Simulation summary

At the PET-OMat-S (machine-learned potential) level, InBiGaAlSb4 (space group Aem2) (-1% equibiaxial strain in (100)) shows an energy relative to the unstrained cell of 1.026 meV/atom and a mean in-plane stress, positive in tension of -0.451 GPa.
According to DFT-r2SCAN, SrIn (space group Pm-3m) has a density of 5.016 g/cm³ and a lattice constant a of 4.062 Å.
According to LAK, TiCr3N2 (space group Imm2) (remark: doubtful: it includes the strain energy of another functional's geometry) has a formation energy of -0.24 eV/atom.
According to MS2, MnAs (space group P6_3/mmc) (initial structure: wurtzite) (remark: not the ground state; doubtful: it includes the strain energy of another functional's geometry) has an energy relative to the Pnma structure of 281.5 meV/atom.
At the DFT-r2SCAN level, RuCoSi4 (space group R-3m) (under an applied pressure of 10 GPa) shows a lattice constant a of 3.656 Å, a lattice constant c of 20.26 Å, a density of 5.786 g/cm³, a mean distance to the nearest neighbour of 2.268 Å, a shortest distance from Co to its first shell of neighbours of 2.216 Å and a longest distance from Co to its first shell of neighbours of 2.277 Å.
Experimentally, CaSi2 (P-3m1) has a volume of 22.25 Å³/atom (diffraction). According to DFT-r2SCAN, CaSi2 (space group Fm-3m) has a volume of 24.2 Å³/atom.
According to DFT-r2SCAN, MgCr2O4 (space group I41/amd) (+3% biaxial strain in the (001) plane) has a strain normal to the (001) plane of -4.254 %.
Experiment gives unstrained NiSi (Pnma) a volume of 12.10 Å³/atom (diffraction). According to DFT-PBE, MnP-type NiSi (space group Pnma) (+0.5% uniaxial strain along [010]) has a volume of 12.2 Å³/atom.
According to SevenNet-0 (machine-learned potential), ThCu2H2 (space group P6/mmm) has a lowest optical phonon at the zone centre (negative if imaginary) of 39.72 cm⁻¹.
At the DFT-PBEsol level, ordered HgS0.5Se0.5 (space group P3m1) shows a lowest optical phonon at the zone centre (negative if imaginary) of 22.12 cm⁻¹.
At the PW91 level, BaTiCO (space group P3m1) shows a hole mass (harmonic mean over directions) of 1.907 m_e.
According to DFT-PBE, Y3In5N8 (space group Cmm2) (+1.2% equibiaxial strain in (001)) (remark: doubtful) has a hole mass (harmonic mean over directions) of 0.538 m_e.
At the SevenNet-l3i5 (machine-learned potential) level, GaAlSb2 (space group R3m) (-2.25% uniaxial strain along [0001]) (remark: without LO-TO splitting) shows a highest zone-center phonon frequency of 271 cm-1.
At the PET-MAD-S 1.6 (machine-learned potential) level, Ga2PSb (space group R3m) (-1.2% biaxial strain in the (11-20) plane) shows a volume of 24.0 Å³/atom.
At the WC level, InGaAlP3 (space group P3m1) (+2% equibiaxial strain in (0001)) shows a hole mass (harmonic mean over directions) of 0.209 m_e.
According to HSE06@PBE, a two-dimensional structure of PbSnBr4 has an ionization energy of 7.08 eV.
According to DFT-PBE, alpha-WB has a density of states within about 0.2 eV of the Fermi level of 0.309 states/eV per atom.
At the DFT (LDA) level, Ga6AlP2As5 (space group R3m) (uniaxial strain ∥ [0001]: +2%, transverse dimensions constant) shows a hole mass (harmonic mean over directions) of 0.109 m_e.
At the SevenNet-0 (machine-learned potential) level, Ag6GaBi (space group Pmm2) shows a lowest optical phonon at the zone centre (negative if imaginary) of 19.33 cm⁻¹.
According to DFT-PBEsol, TiMoPt2Ni2 (space group C2/m) (-1% equibiaxial strain in (001)) has a density of states within about 0.2 eV of the Fermi level of 0.793 states/eV per atom.
At the DFT-PBE level, D022 NbAl3 (remark: without LO-TO splitting) shows a highest zone-center phonon frequency of 350 cm-1.
According to PET-OMAD-S (machine-learned potential), AgHg2GaS4 (space group Pmn2_1) has a shear modulus (Hill average) of 17.95 GPa, a Young's modulus (Hill average) of 49.12 GPa, a Poisson's ratio (Hill average) of 0.369, a longitudinal speed of sound in a polycrystal of 3.681 km/s, a transverse speed of sound in a polycrystal of 1.679 km/s and an elastic Debye temperature of 198.0 K.
According to PET-OMat-S (machine-learned potential), a two-dimensional structure of ordered SnSe0.5S1.5 (remark: without LO-TO splitting) has a highest zone-center phonon frequency of 332 cm-1.
At the DFT-PBEsol level, BaSrZr2O6 (space group Pmm2) shows a volume of 14.4 Å³/atom.